Simulation summary

With GAM, we obtain for Zn2Y2Cu2As3P (Cm) (+2% biaxial strain in the (001) plane) (remark: without LO-TO splitting) a top zone-centre optical mode of 259 cm⁻¹. With r2SCAN+D4, we obtain for NaCuC2 (P4/mmm) a calculated band gap of 1.00 eV. With HSE06+D3, we obtain for N (P63/mmc) (at 0.5 GPa) a calculated lowest direct bandgap of 9.129 eV. Experimentally, N2 (Pa-3) has an optical gap of 8.5 eV (film, 6 K, VUV absorption). With HSE06, we obtain for Bi2O2S (P-3m1) (+1% biaxial strain in the (0001) plane) a calculated lowest direct bandgap of 2.794 eV, an energy relative to the unstrained structure of 1.805 meV per atom and a direction-averaged in-plane stress σ_ip (positive for tension) of 1.469 GPa. Calculations on InSbTe2 (Cm) with PBEsol yield a maximum zone-centre vibrational frequency of the computational cell of 144.2 cm⁻¹. With HSE12s, we obtain for Os₂YP₂ (I4/mmm, #139) (remark: without LO-TO splitting) a top zone-centre optical mode of 480 cm⁻¹. Calculations on CaMg3Rh4N4 (I4/mmm) with HSE06 yield a calculated band gap of 0.00 eV. With r2SCAN, we obtain for AgMgInS3 (Cm) (remark: doubtful) a harmonic mean of the directional hole effective masses of 1.138 m₀. With r2SCAN, we obtain for ScZr3C (Pm-3m) an enthalpy of formation of -0.35 eV per atom. With r2SCAN+rVV10, we obtain for RuCrZrTa (P4mm, #99) (remark: doubtful: it includes the strain energy of another functional's geometry) an enthalpy of formation of -0.24 eV per atom. Calculations on Au₃ZnTa₄Zr₄ (I4mm, #107) with r2SCAN yield a mean density of states in a window of roughly ±0.4 eV centred on E_F of 0.796 states/eV per atom. Calculations on SnMgPbS₃ (P3m1, #156) with r2SCAN yield a calculated lowest direct bandgap of 0.704 eV. Calculations on Sc2Te2Se (Cc) with AM05 yield a harmonic mean of the directional hole effective masses of 0.198 m₀ and a mixing energy relative to Sc₂Se₃ and Sc₂Te₃ in the R3̄c structure of 23.95 meV per atom. With r2SCAN+D3(BJ), we obtain for La₃CdO (Pm3̄m, #221) (uniaxial strain ε = +2% along [110]) an energy relative to the unstrained structure of 3.037 meV per atom and a σ (uniaxial, tension positive) of 1.861 GPa. With HSE06, we obtain for Pb₃SSe₂ (C2/c, #15) (remark: doubtful: it includes the strain energy of another functional's geometry) an enthalpy of formation of -0.59 eV per atom. With DSH, we obtain for Zn₂SnMg₂Te₅ (Imm2, #44) a calculated lowest direct bandgap of 2.169 eV. With LDA, we obtain for Ta₄Si₂CN (P3̄m1, #164) a volume per atom of 13.3 Å³/atom. With mBEEF, we obtain for AgTlO2 (C2/m) a volume per atom of 16.6 Å³/atom. With LDA, we obtain for CaSnTe2 (P4/mmm) a volume per atom of 30.5 Å³/atom. With PBEsol+DMFT, we obtain for ordered PbMnS₁.₅Te₀.₅ (Pm, #6) a calculated band gap of 1.71 eV. With HISS, we obtain for SnMn (P6/mmm, #191) a calculated band gap of 0.00 eV. With rVV10, we obtain for Ge2PtS6 (C2/m) an enthalpy of formation of -0.40 eV per atom. Calculations on Pb6SnTe7 (R-3m) with HSE06 yield a volume per atom of 34.2 Å³/atom. With HISS, we obtain for HgZn₂AgMg₂ (C2/m, #12) a mean density of states in a window of roughly ±0.2 eV centred on E_F of 0.220 states/eV per atom.